{"compound": "TaZrWMo", "space_group": "P4mm", "method": "PET-OMat-S (machine-learned potential)", "remark": "without LO-TO splitting", "maximum zone-center phonon frequency (no LO-TO splitting) [cm⁻¹]": 214}
{"compound": "CuAuK₂Se₂", "space_group": "C2/m", "method": "DFT (PBEsol)", "remark": "without LO-TO splitting", "maximum zone-center phonon frequency (no LO-TO splitting) [cm⁻¹]": 317}
{"compound": "RuSbS", "space_group": "P21/c", "method": "DFT (PBEsol)", "remark": "without LO-TO splitting", "maximum zone-center phonon frequency (no LO-TO splitting) [cm⁻¹]": 425}
{"compound": "B₃N₂P", "space_group": "Imm2", "system": "+3.6% biaxial strain parallel to (100), zero out-of-plane strain", "method": "DFT (PBEsol)", "remark": "without LO-TO splitting", "maximum zone-center phonon frequency (no LO-TO splitting) [cm⁻¹]": 909}
{"compound": "MoTa₂N₃", "space_group": "R32", "system": "+2% strain along [0001], no Poisson relaxation", "method": "DFT (PBEsol)", "remark": "without LO-TO splitting", "maximum zone-center phonon frequency (no LO-TO splitting) [cm⁻¹]": 558}
{"compound": "Y₂OSeF₂", "space_group": "R3̄m", "method": "r2SCAN meta-GGA", "remark": "without LO-TO splitting", "maximum zone-center phonon frequency (no LO-TO splitting) [cm⁻¹]": 553}
{"compound": "Ga₄Ti₂Lu", "space_group": "I4/mmm", "system": "+1.2% axial strain in the [001] direction", "method": "PET-OMAD-S (machine-learned potential)", "remark": "without LO-TO splitting", "maximum zone-center phonon frequency (no LO-TO splitting) [cm⁻¹]": 287}
{"compound": "YInO3", "space_group": "Pnma", "system": "-1.6% biaxial strain in the (010) plane", "method": "r2SCAN meta-GGA", "remark": "without LO-TO splitting", "maximum zone-center phonon frequency (no LO-TO splitting) [cm⁻¹]": 659, "observed": "unstrained YInO3 (P63cm): highest zone-centre phonon 611 cm⁻¹ (powder, 295 K, Raman)"}
{"compound": "BiIn₂SbSe₄", "space_group": "P2/m", "method": "DFT (PBEsol)", "remark": "without LO-TO splitting", "maximum zone-center phonon frequency (no LO-TO splitting) [cm⁻¹]": 136}
{"compound": "MgNbRuIr", "space_group": "F-43m", "method": "DFT (PBEsol)", "remark": "without LO-TO splitting", "maximum zone-center phonon frequency (no LO-TO splitting) [cm⁻¹]": 335}
{"compound": "ilmenite-type SnZnO₃", "space_group": "R3̄", "system": "+3.6% strain along [0001], no Poisson relaxation", "method": "r2SCAN meta-GGA", "remark": "without LO-TO splitting", "maximum zone-center phonon frequency (no LO-TO splitting) [cm⁻¹]": 609}
{"compound": "NbTaGe", "space_group": "Fmmm", "method": "SevenNet-0 (machine-learned potential)", "remark": "without LO-TO splitting", "maximum zone-center phonon frequency (no LO-TO splitting) [cm⁻¹]": 247}
{"compound": "Sr₂SH₂", "space_group": "I4/mmm", "method": "DFT (PBEsol)", "remark": "without LO-TO splitting", "maximum zone-center phonon frequency (no LO-TO splitting) [cm⁻¹]": 961}
{"compound": "AlLi₂BSe₄", "space_group": "I4̄", "method": "PET-MAD-S 1.6 (machine-learned potential)", "remark": "without LO-TO splitting", "maximum zone-center phonon frequency (no LO-TO splitting) [cm⁻¹]": 561}
{"compound": "coesite (SiO2)", "space_group": "C2/c", "method": "r2SCAN meta-GGA", "remark": "without LO-TO splitting", "maximum zone-center phonon frequency (no LO-TO splitting) [cm⁻¹]": 1226, "observed": "SiO2 (P42/mnm): highest zone-centre phonon 966.2 cm⁻¹ (Raman)"}
{"compound": "ZnGeP₂", "space_group": "P4̄m2", "system": "+3% (001) biaxial strain", "method": "DFT (PBEsol)", "remark": "without LO-TO splitting", "maximum zone-center phonon frequency (no LO-TO splitting) [cm⁻¹]": 352, "observed": "unstrained ZnGeP2 (I-42d): highest zone-centre phonon 399 cm⁻¹ (optical phonon spectroscopy)"}